Simulation summary

a learned potential, which relaxed it where DFT didn't predicts that GdO₃H₄Cl in P2₁ has a volume of the structure optimised with an ML potential alone of 11.46 Å^3/atom, an E_form (relaxed and evaluated with an ML potential) of -1.880 eV per atom and an energy relative to competing phases after MLIP-only relaxation of 50 meV per atom.

DFT (r2SCAN) predicts that LuIrB₂O₆ in R3̄ has a density of 7.85 g/cm^3, a decomposition energy (negative if stable) of 87 meV per atom and an E_coh per atom of 6.53 eV per atom.

DFT (r2SCAN) predicts that AlCdLu in P6₃mc has a bulk elastic modulus of 74 GPa.

r²SCAN+rVV10 predicts that Bi₂TmO₄Cl in P4/mmm has a formation enthalpy of -2.33 eV per atom.

DFT (r2SCAN) predicts that NaPF6 in P-31c has a modulus of rigidity (G) of 10 GPa and an E of 25 GPa.

DFT (r2SCAN) gives caesium nitrite (CsNO₂) in P3₁21 a volume per atom of 20.1 Å^3/atom.

DFT (r2SCAN) gives ScFeMnO₄ in P4₁22 a density of 4.59 g/cm^3, a decomposition energy (negative if stable) of 20 meV per atom and an E_coh per atom of 5.86 eV per atom.

DFT (r2SCAN) gives PdHfSb in Pnma a bulk elastic modulus of 141 GPa.

r²SCAN+rVV10 predicts that TaCu₂RbSe₄ in Ama2 has a volume per atom of 26.0 Å^3/atom. Measurements on it find a volume of 26.66 Å³/atom (diffraction).

HSEsol gives Cs₄Sb₂Br₃Cl₉ in Amm2 a theoretical electronic band gap of 0.14 eV.

HSEsol predicts that SnPbAg₄Te₄ in P4mm has a formation enthalpy of -0.20 eV per atom.

r²SCAN+rVV10 gives TaBa₃Te₅ in P6̄2m a formation enthalpy of -1.45 eV per atom.